Calculations on Ga6InN2P2Sb3 in Cm with r²SCAN yield a calculated E_gap of 0.0 eV.

As measured, bulk BO2SeY (Cmc21) has a band gap of 3.45 eV (optical). With PBEsol, we obtain for the (100) BO2SeY surface in Cmc2_1 (8.4 Å film) a calculated E_gap of 2.5 eV.

Experiment gives Cd0.6Mg0.4Te (alloy, F-43m) a band gap of 2.35 eV (film, 5 K). With r²SCAN, we obtain for Cd3Mg2Te5 in I-4m2 a calculated E_gap of 1.8 eV.

Calculations on InSb3STe5 in Cm with r2SCAN+D3(BJ) yield a calculated E_gap of 0.4 eV.

Calculations on Fr2H4Ni in I4/mmm with DD-r2SCANH yield a calculated E_gap of 3.8 eV.

Experimentally, AsGa (F-43m) has a band gap of 1.43 eV (bulk). With LDA, we obtain for WZ AsGa a calculated E_gap of 0.5 eV.

Calculations on VAu3 in Pm-3m with LDA yield a calculated E_gap of 0.0 eV.

Calculations on the (100) surface of Hf2Ta3VC6 in C2/m (14.1 Å film) with HSE06 yield a calculated E_gap of 0.0 eV.

Calculations on Bi2Ge2O7 in C2/m with EV93 yield a calculated E_gap of 2.4 eV.

Calculations on Al4Pt2Ru in R-3m with HSE06 yield a calculated E_gap of 0.0 eV.

With HSE06, we obtain for AlCuPdPt in Fmmm a calculated E_gap of 0.0 eV.

As measured, Nb2O6Sn (C2/c) has an optical gap of 2.3 eV (powder, diffuse reflectance). Calculations on Nb2O6Sn in C2/m with mTASK yield a calculated E_gap of 2.6 eV.

With HSE12s, we obtain for the (10-10) Al3Ge2NiY3 surface in P-62m (6.0 Å film) a calculated E_gap of 0.0 eV.

With HSE06, we obtain for AuSb3Sn4 in Pmn2_1 a calculated E_gap of 0.0 eV.

Calculations on a (100)-oriented film of As2O8SiSr (about 12 Å thick (on the ordered crystal's own axes)) with r²SCAN yield a calculated E_gap of 0.0 eV.

With vdW-DF3-opt2, we obtain for the (100) In5N2P2Sb surface in I-4m2 (7.8 Å film) a calculated E_gap of 0.0 eV.